Calculated properties

Sb2Te3 in C2/m was studied in PET-OMat-S+D3(BJ) (machine-learned potential), where its G_VRH equals 15.33 GPa, its E_Hill equals 38.05 GPa and its Voigt-Reuss-Hill Poisson ratio ν_VRH equals 0.241. In the lab, Sb2Te3 (R-3m) shows a shear modulus of 18 GPa (polycrystal, 300 K, resonant ultrasound) and a Young's modulus of 45 GPa (polycrystal, 300 K, resonant ultrasound). Nb substituting for Zr (14-fold site) in MgZr6N in P-1 (1 in 18) was studied in r2SCAN, where its density of states within about 0.4 eV of the Fermi energy equals 0.869 states/eV per atom.